{"compound": "BaSm4Si3O12Se", "space_group": "P-6", "method": "r²SCAN", "atomic volume [Å³/atom]": 14}
{"compound": "Co₄FeThSi₃", "space_group": "P6₃/m, no. 176", "method": "r²SCAN", "atomic volume [Å³/atom]": 13}
{"compound": "HfGeO4", "space_group": "I41/amd", "method": "r²SCAN", "atomic volume [Å³/atom]": 12, "experiment": "HfGeO4 (I41/a): volume 10.34 Å³/atom (diffraction)"}
{"compound": "Bi₃SbS₆", "space_group": "P2₁/m, no. 11", "method": "HSE06", "atomic volume [Å³/atom]": 26}
{"compound": "CrPtSbO₆", "space_group": "P4₂nm, no. 102", "method": "r2SCAN+U", "atomic volume [Å³/atom]": 11}
{"compound": "PbSi₇", "space_group": "P4̄3m, no. 215", "method": "PBEsol", "atomic volume [Å³/atom]": 22}
{"compound": "matlockite-type SrClF", "method": "r2SCAN+rVV10", "atomic volume [Å³/atom]": 19, "experiment": "volume 19.74 Å³/atom (diffraction)"}
{"compound": "CuTlTe", "space_group": "P2₁/m, no. 11", "method": "r2SCAN+rVV10", "atomic volume [Å³/atom]": 26}
{"compound": "ThTe2Br2", "space_group": "C2/m", "method": "r2SCAN+rVV10", "atomic volume [Å³/atom]": 35}
{"compound": "BaSb₂O₇B₂", "space_group": "P6₃/m, no. 176", "method": "r²SCAN", "atomic volume [Å³/atom]": 14}
{"compound": "MgCu4Sn-type Ni₄MgGd", "method": "r²SCAN", "atomic volume [Å³/atom]": 14}
{"compound": "Fe₇Si₄O₁₆", "space_group": "P1̄, no. 2", "method": "r2SCAN+U", "atomic volume [Å³/atom]": 11}
{"compound": "SbTe₅", "space_group": "P2/m, no. 10", "method": "r2SCAN+D4", "atomic volume [Å³/atom]": 32}
{"compound": "HfRh6SiP3", "space_group": "P-6", "method": "r²SCAN", "atomic volume [Å³/atom]": 14}
{"compound": "ZrAl₇Cu₈O₁₆", "space_group": "R3̄m, no. 166", "method": "B3LYP", "atomic volume [Å³/atom]": 11}
{"compound": "Ag2InTe3", "space_group": "Cc", "method": "r²SCAN", "atomic volume [Å³/atom]": 33}
{"compound": "PbAuPr", "space_group": "P6₃/mmc, no. 194", "method": "r²SCAN", "atomic volume [Å³/atom]": 27}
{"compound": "Hf₃Se₄", "space_group": "I4₁32, no. 214", "method": "r2SCAN+rVV10", "atomic volume [Å³/atom]": 21}
{"compound": "K2TeO4", "space_group": "P21/c", "method": "r²SCAN", "atomic volume [Å³/atom]": 19, "experiment": "K2TeO4 (Pnma): volume 18.52 Å³/atom (diffraction)"}
{"compound": "Ni₂ZrGdAs₂", "space_group": "P3̄m1, no. 164", "method": "r²SCAN", "atomic volume [Å³/atom]": 17}
{"compound": "ZnLi₂SiTe₄", "space_group": "I4̄2m, no. 121", "method": "r2SCAN+rVV10", "atomic volume [Å³/atom]": 28}
{"compound": "Ga₁₇Nb₃₆C₁₈As", "space_group": "P6̄m2, no. 187", "method": "PBEsol", "atomic volume [Å³/atom]": 14}
{"compound": "NpRbO₃", "space_group": "Pm3̄m, no. 221", "method": "r²SCAN", "atomic volume [Å³/atom]": 16}
{"compound": "ScTaGe", "space_group": "P4/nmm", "system": "no spin", "method": "r²SCAN", "atomic volume [Å³/atom]": 19}